First-principles data

According to r2SCAN+rVV10, GeF4 (I4/mmm, tetragonal) has a calculated band gap of 4.54 eV. At the DFT (PBEsol) level, cobalt boride (CoB) (Pnma, orthorhombic) shows a density of 7.702 g/cm³, a mean distance to the nearest neighbour of 1.952 Å, a lattice constant a of 5.078 Å, a lattice constant b of 3.051 Å, a lattice constant c of 3.882 Å and a mean distance from the Co site to its 7 nearest neighbours of 2.090 Å. In the lab, CoB (Pnma) shows a density of 7.32 g/cm³ (orthorhombic) and a = 5.247, b = 3.045, c = 3.954 Å (Guinier powder XRD, on the paper's own axes). According to TPSS, indium manganese oxide (InMnO3) (P63/mmc, hexagonal) (remark: not the ground state) has a density of states within about 0.2 eV of the Fermi level of 0.166 states/eV per atom, a spin polarisation near the Fermi level of 19.70 % and a largest spin moment on one atom of 3.537 μB. Measurements on InMnO3 (P63cm) find an ordered moment of 3.25 μB (for Mn, at 1.5 K, by neutron diffraction, on a powder). According to MACE-MPA-0 (machine-learned potential), Cd3Al2O6 (R3m) has a lowest optical phonon at the zone centre (negative if imaginary) of 22.05 cm⁻¹. At the DFT (PBE) level, barium zirconium titanium oxide (Ba2ZrTiO6) (P4mm, tetragonal) (+2% biaxial strain in the (001) plane, other dimensions held) shows an energy relative to the unstrained cell of 11.67 meV/atom and a mean in-plane stress, positive in tension of 6.429 GPa. At the rSCAN level, molybdenum tin sulfide (MoSnS4) (Cmmm, orthorhombic) shows a calculated band gap of 0.00 eV. At the WC level, intermetallic Na4HgTl3 (P-4m2, tetragonal) (remark: doubtful) shows a density of states within about 0.2 eV of the Fermi level of 0.261 states/eV per atom. At the EAM (force field) level, ZrPd5 (F-43m) (remark: without LO-TO splitting) shows a highest zone-center phonon of 307 cm-1. According to DFT (r2SCAN), a 2D sheet of molybdenum telluride (MoTe2) has an electron affinity of 3.94 eV. At the DFT (PBEsol) level, intermetallic NiTi3 (R-3m, rhombohedral) shows a volume of 14.9 Å³/atom. At the DFT (PBEsol) level, indium gallium aluminum oxide (InGa2AlO6) (R3, rhombohedral) (+3% uniaxial strain along [0001], other dimensions held) shows a calculated smallest direct gap of 2.480 eV. According to HSE03, GeBi3SbS7 (P3m1) has a calculated smallest direct gap of 0.894 eV.